Computed values

Ge5Si7 in P3m1, -1% biaxial strain in the (10-10) plane by Tersoff (force field) => average volume per atom 21 Å^3/atom
rhombohedral InGaNSb in #160, +1.6% equibiaxial strain in (10$\bar{1}$0) by PBEsol => average volume per atom 22 Å^3/atom
fluorite-type LaH2 in Fm-3m, -0.75% uniaxial strain along [001] by PBE => average volume per atom 15 Å^3/atom; vs experimental value: unstrained LaH2 (Fm-3m): volume 15.17 Å³/atom (diffraction)
hexagonal CaPt$_{2}$Al$_{9}$ in #191, +2% equibiaxial strain in (0001) by PBE => average volume per atom 19 Å^3/atom
monoclinic HfZrTi$_{2}$Si$_{4}$ in #6, +1.2% equibiaxial strain in (001) by SevenNet-0 (machine-learned potential) => average volume per atom 16 Å^3/atom
orthorhombic K$_{2}$NaGaAs$_{2}$ in #72, -1% equibiaxial strain in (001) by PET-OMat-S (machine-learned potential) => average volume per atom 28 Å^3/atom; vs experimental value: unstrained K2NaGaAs2 (Ibam): volume 27.31 Å³/atom (diffraction)
trigonal In$_{6}$Sb$_{5}$N in #157, -2.4% equibiaxial strain in (0001) by PBEsol => average volume per atom 29 Å^3/atom
pilsenite (Bi$_{4}$Te$_{3}$) by PBE => average volume per atom 36 Å^3/atom; vs experimental value: volume 34.22 Å³/atom (diffraction)